[PET-OMAD-S (machine-learned potential)] WCaO3 (Pm-3m, No. 221): shear modulus (Hill average) = 39.18 GPa, Young's modulus (Hill average) = 110.6 GPa, elastic constant C11 = 393.3 GPa, elastic constant C12 = 114.8 GPa, elastic constant C44 = 10.36 GPa, Poisson's ratio (Hill average) = 0.411
[MACE-MPA-0+D3(BJ) (machine-learned potential)] MoSSe (P63mc, No. 186), (0001) plane strained biaxially by +1.6%: energy relative to the unstrained cell = 8.139 meV/atom, mean in-plane stress, positive in tension = 4.167 GPa
[revPBE] Ti2LaKO6 (Amm2, No. 38): volume = 12.7 Å³ per atom
[LDA] Be12V (I4/mmm), -1% biaxial strain in the (001) plane: magnetic moment = 0.00 μB per atom
[GGA-PBEsol] ordered Hf0.25Zr0.25Ti0.5O2 (Pm, No. 6): shortest distance from Ti to its first shell of neighbours = 1.780 Å, longest distance from Ti to its first shell of neighbours = 1.976 Å
[r²SCAN] CoCa3O4F (I4/mcm, No. 140): largest spin moment on one atom = 2.900 μB
[GGA-PBEsol] Mo2CSi (R-3m): density of states within about 0.2 eV of the Fermi level = 0.758 states/eV per atom, mean Fermi velocity = 4.017 10⁵ m/s
[LDA] cubic spinel Ge3N4, -1% uniaxial strain parallel to [110] (remark: doubtful): hole mass (harmonic mean over directions) = 0.890 m_e
[GGA-PBE] β-WSi2, -4.5% biaxial strain parallel to (0001), zero out-of-plane strain: mean distance to the nearest neighbour = 2.511 Å, shortest distance from Si to its first shell of neighbours = 2.500 Å, longest distance from Si to its first shell of neighbours = 2.565 Å
[MACE-MPA-0 (machine-learned potential)] L21 GaMnNi2, (111) plane strained biaxially by +1.5%: energy relative to the unstrained cell = 5.982 meV/atom, mean in-plane stress, positive in tension = 5.041 GPa
[CHGNet 0.3.0 (machine-learned potential)] HfGeO4 (I-4m2, No. 119): shear modulus (Hill average) = 30.51 GPa, Young's modulus (Hill average) = 86.75 GPa, elastic constant C11 = 255.5 GPa, elastic constant C12 = 141.4 GPa, elastic constant C13 = 150.0 GPa, elastic constant C33 = 268.9 GPa
[GGA-PBE] ordered Ba0.5Ca0.5TiO3 (P4/mmm, No. 123), with the lattice vectors of BaCaZr2O6: calculated band gap = 1.50 eV
[LDA] ordered W0.75Mo0.25Si2 (C2/m, No. 12): density of states within about 0.4 eV of the Fermi level = 0.129 states/eV per atom
[GGA-PBEsol] ordered PbS0.75Se0.25 (R-3m, No. 166): volume = 26.3 Å³ per atom
[EAM (force field)] Al2Cu (I4/mmm), at 12 GPa (remark: without LO-TO splitting): highest zone-center phonon = 373 cm⁻¹
[PW91] ordered InP0.5As0.5 (R3m, No. 160): volume = 28.4 Å³ per atom
[GGA-PBE] ordered InP0.25As0.5Sb0.25 (Amm2, No. 38), -0.8% uniaxial strain parallel to [010]: volume = 30.4 Å³ per atom
[GGA-PBE] TiZrHfN3 (P-6m2, No. 187), (0001) plane strained biaxially by +0.5%: lattice constant a = 3.120 Å, lattice constant c = 16.04 Å, density = 8.832 g/cm³, mean distance to the nearest neighbour = 2.229 Å, shortest distance from Ti to its first shell of neighbours = 2.200 Å, longest distance from Ti to its first shell of neighbours = 2.205 Å
[GGA-PBEsol] HfNbC2 (P4/mmm), +1.5% biaxial strain in the (001) plane: calculated band gap = 0.00 eV
[r²SCAN] TaYO4 (Cmmm, No. 65): volume = 13.3 Å³ per atom; vs lab value: TaYO4 (P2/c): volume 12.25 Å³/atom (diffraction)
[PBE+D3(BJ)] CsH (Pm-3m, No. 221): mean electronic relative permittivity = 3.679, long-wavelength refractive index (mean over directions) = 1.918, birefringence (extraordinary less ordinary index) = 0.000; vs lab value: CsH (Fm-3m): refractive index 1.28 (at 589 nm)
[GGA-PBE] WO3 (Pbca, No. 61), +2% axial strain along [001] at fixed cross-section (remark: doubtful): hole mass (harmonic mean over directions) = 1.683 m_e
[PET-OMat-S (machine-learned potential)] CrNb2N3 (P-6m2, No. 187): formation energy = -0.87 eV per atom
[PET-OMat-S (machine-learned potential)] hexagonal CdSe: shear modulus (Hill average) = 15.83 GPa, Young's modulus (Hill average) = 42.53 GPa, elastic constant C11 = 67.70 GPa, elastic constant C12 = 37.61 GPa, elastic constant C13 = 30.32 GPa, elastic constant C33 = 74.53 GPa; vs lab value: shear modulus 15.29 GPa (polycrystal, 295 K, from pulse-echo speeds of sound), Young's modulus 50 GPa, C11 74.9 GPa (wurtzite, single crystal, 298 K, adiabatic), C12 45.2 GPa (hexagonal, point group 6mm, single crystal), C13 39.3 GPa (at room temperature, on a single crystal), C33 83.66 GPa (hexagonal, class 6mm)